DFT results

At the HSE06 level, Rb2MgCdAs2 (P-4m2) shows a theoretical band gap of 1.19 eV.
According to HSE06, SnSeS (Pmn21) has a theoretical band gap of 1.32 eV. Experimentally, SnSeS (alloy, P-3m1) has a band gap of 1.59 eV (nanostructure, diffuse reflectance).
According to r2SCAN, Zn7Ga6 (R-3m) has a theoretical band gap of 0.00 eV.
According to HSE06, C26H32Cl4N4O2Pt (P-1) has a theoretical band gap of 2.64 eV.
At the HSE06 level, Co3RhPd (Cmcm) shows a theoretical band gap of 0.00 eV.
At the HSE06 level, orthorhombic perovskite LaCrO₃ shows a theoretical band gap of 4.40 eV. Experimentally, it has a band gap of 3.21 eV (powder).
According to r2SCAN, W$_7$Co$_6$ (R$\bar{3}$m) has a theoretical band gap of 0.00 eV.
According to HSE06, NH$_4$(HF)$_4$F (I4$_1$/a) has a theoretical band gap of 9.85 eV.
According to HSE06, Cs$_2$Mg$_3$AcF$_{12}$ (R$\bar{3}$m) has a theoretical band gap of 0.00 eV.
At the r2SCAN level, La2Pd3ZnSi4 (P-4m2) shows a theoretical band gap of 0.00 eV.
According to r2SCAN, C40 NbSi$_2$ (P6$_4$22) has a theoretical band gap of 0.00 eV. Experiment gives it a band gap of 0 eV (a metal, no gap).
At the HSE06 level, BaMgS$_2$ (Pmmn) shows a theoretical band gap of 3.23 eV.
According to HSE06, C11H11NO3S2 (P-1) has a theoretical band gap of 2.57 eV.
According to HSE06, Ra$_2$Mn$_2$OSe$_2$F$_2$ (I4/mmm) has a theoretical band gap of 2.61 eV.
At the HSE06 level, Na3CoGa3O8 (R-3m) shows a theoretical band gap of 2.94 eV.
At the r2SCAN level, Sr$_2$CuReO$_6$ (C2/m) shows a theoretical band gap of 0.29 eV.
According to HSE06, 6H-perovskite Ba$_3$LaIr$_2$O$_9$ has a theoretical band gap of 0.17 eV.
At the HSE06 level, Sr(H$_2$S)(SH)$_2$ (Pmc2$_1$) shows a theoretical band gap of 4.96 eV.
At the r2SCAN+rVV10 level, LiBaAs (P$\bar{6}$m2) shows a theoretical band gap of 0.95 eV.
According to HSE06, AgV$_2$Br$_6$ (P$\bar{3}$1m) has a theoretical band gap of 1.07 eV.
At the HSE06 level, MgNi$_2$AsO$_6$ (P1) shows a theoretical band gap of 2.21 eV.
At the HSE06 level, FrMgNiF6 (Imma) shows a theoretical band gap of 3.12 eV.
At the HSE06 level, SrPd(SO$_4$)$_2$ (R$\bar{3}$) shows a theoretical band gap of 3.49 eV.
At the HSE06 level, FrLiNd$_2$O$_4$ (Cmcm) (remark: 4f levels left out) shows a theoretical band gap of 4.51 eV.
According to HSE06, K$_2$LaBiS$_4$ (P2/m) has a theoretical band gap of 2.77 eV.
According to r2SCAN, Hf2ZrNiCu2Ga3 (Amm2) has a theoretical band gap of 0.00 eV.
According to HSE06, CeZr$_2$N$_4$ (R$\bar{3}$m) has a theoretical band gap of 2.19 eV.
According to r2SCAN, Fe2NbIn (P4/mmm) has a theoretical band gap of 0.00 eV.
According to HSE06, BaVO$_3$ (C222$_1$) has a theoretical band gap of 2.12 eV.
At the HSE06 level, K$_3$TiS$_3$ (C2/m) shows a theoretical band gap of 1.63 eV.
According to HSE06, Cs$_2$AgCu$_2$F$_7$ (I4/mmm) has a theoretical band gap of 2.90 eV.
According to r2SCAN+U, Ba3Ta4MoO15 (P4/mbm) has a theoretical band gap of 0.00 eV.